β-GaSe in No. 194, nanosheet, 3 layers thick | PBE+D3(BJ) | E<sub>vac</sub> − E<sub>VBM</sub> 5.30 eV; vs measured: GaSe (P-6m2): ionisation energy 5.4 eV (ultraviolet photoemission in ultrahigh vacuum)
MgZnSe2, (11-20) film, about 10 Å thick, with O for the outermost Se | PBE | E<sub>vac</sub> − E<sub>VBM</sub> 5.37 eV
Ga<sub>3</sub>NPAs in No. 156, (11-20) facet, film thickness 5.6 Å | PBE | E<sub>vac</sub> − E<sub>VBM</sub> 5.19 eV
chalcopyrite MgSiAs<sub>2</sub> in No. 122, (110) facet, film thickness 6.3 Å | HSE06@PBE | E<sub>vac</sub> − E<sub>VBM</sub> 5.47 eV
CaSrF4 in R-3m, (11-20) surface, 5.9 Å film | PBE+D3(BJ) | E<sub>vac</sub> − E<sub>VBM</sub> 5.91 eV
copper indium selenide (CuInSe<sub>2</sub>) in No. 31, (100) facet, film thickness 6.2 Å | PBE | E<sub>vac</sub> − E<sub>VBM</sub> 5.00 eV; vs measured: CuInSe2 (I-42d): ionisation energy 5.65 eV (single crystal, (011) face, photoelectron spectroscopy)
zinc-blende GaSb in F-43m, (110) surface, 12.8 Å film | PBE | E<sub>vac</sub> − E<sub>VBM</sub> 4.37 eV; vs measured: ionisation energy 4.91 eV ((110) face)
Al<sub>2</sub>PAs in No. 160, (11-20) facet, film thickness 5.9 Å | HSE06 | E<sub>vac</sub> − E<sub>VBM</sub> 5.91 eV